Crystal; Space group; System; Functional; Remark; Result; experiment
bismuth vanadate; P2/m, monoclinic; -; PBEsol; -; volume 12.7 Å³ per atom; BiVO4 (Pbcn): volume = 13.44 Å³/atom (diffraction)
HfWTi2O8; Cm, monoclinic; under uniaxial strain of +4.5% in the [010] direction, other dimensions fixed; r2SCAN; -; "density of states within about 0.4 eV of the Fermi level 0.309 states/eV per atom; energy relative to the unstrained cell 27.37 meV/atom; uniaxial stress, positive in tension 14.27 GPa"; -
Co2CO; P-6m2, hexagonal; with the lattice vectors of Cr2CO; PBE; -; magnetic moment 0.53 μB per atom; -
zinc-blende ZnSe; F-43m; -1% biaxial strain in the (111) plane; SevenNet-0 (machine-learned potential); -; "energy relative to the unstrained cell 1.673 meV/atom; mean in-plane stress, positive in tension -1.145 GPa"; -
Mg3Zn3SSe5; Cm, monoclinic; -; r2SCAN; -; "lattice constant a 7.034 Å; lattice constant b 12.19 Å; lattice constant c 7.069 Å; density 4.041 g/cm³; mean distance to the nearest neighbour 2.452 Å; β of the conventional cell 109.3 °"; -
ordered In0.75Ga0.25Se0.75S0.25; P3m1, trigonal; biaxially strained by +1% in the (0001) plane; rVV10; -; "energy relative to the unstrained cell 1.321 meV/atom; mean in-plane stress, positive in tension 0.724 GPa"; -
Mg2Zn2SeTe3; Fmm2; -; LDA; -; volume 28.4 Å³ per atom; -
AgHgO; P4/mmm; -; PBE; -; lowest optical phonon at the zone centre (negative if imaginary) -44.17 cm⁻¹; -
B1 magnesium oxide; -; -; LDA; -; formation energy -3.06 eV per atom; formation enthalpy = -601.7 kJ/mol (periclase, 298 K, coarse crystals)
inverse perovskite Sc3AlC; -; -; SCAN; doubtful; density of states within about 0.2 eV of the Fermi level 0.132 states/eV per atom; -
Na4SrS2F2; P4/mmm, tetragonal; -; PBE+D2; -; computed band gap 1.77 eV; -
Ba3ZrTi2O9; P4mm, tetragonal; pressurized to 15 GPa; PBEsol; -; "lattice constant a 3.960 Å; lattice constant c 11.79 Å; density 6.674 g/cm³; mean distance to the nearest neighbour 2.108 Å; shortest distance from O to its first shell of neighbours 1.897 Å; longest distance from O to its first shell of neighbours 2.079 Å"; -
Zr3GeO8; C2/m; -; MS2; -; electron effective mass 0.62 electron masses; -
TiMoAl6; P4/mmm, tetragonal; under uniaxial strain of +2% in the [001] direction, other dimensions fixed; MACE-MPA-0 (machine-learned potential); -; "energy relative to the unstrained cell 5.219 meV/atom; uniaxial stress, positive in tension 5.413 GPa"; -
SnSe; -; sheet, on the lattice of GeSe; r2SCAN+rVV10; -; ionization energy 4.29 eV; -
6H-barium titanate; -; under uniaxial strain of +2% in the [1-100] direction, other dimensions fixed; PBE; -; lowest optical phonon at the zone centre (negative if imaginary) -198.1 cm⁻¹; -